{"compound": "tungstenite (WS2)", "space_group": "P6_3/mmc, #194", "system": "P = 0.5 GPa", "observed": "WS2 (P63/mmc) at ambient pressure: volume = 17.68 Å³/atom (diffraction)", "method": "rev-vdW-DF2", "volume per atom [Å3/atom]": 18}
{"compound": "NaCl-type InTe", "system": "biaxially strained by +1% in the (001) plane", "observed": "unstrained InTe (Fm-3m): volume = 29.22 Å³/atom (diffraction)", "method": "r2SCAN meta-GGA", "volume per atom [Å3/atom]": 31}
{"compound": "Si5C3Ge2", "space_group": "R3m, #160", "system": "P = 2.5 GPa", "method": "CHGNet 0.3.0 (machine-learned potential)", "remark": "doubtful: it relaxed to a cell whose proportions differ from the given one's by over 8%", "volume per atom [Å3/atom]": 13}
{"compound": "NbMoCN", "space_group": "P3m1", "system": "+1.5% uniaxial strain along [0001]", "method": "r2SCAN meta-GGA", "volume per atom [Å3/atom]": 11}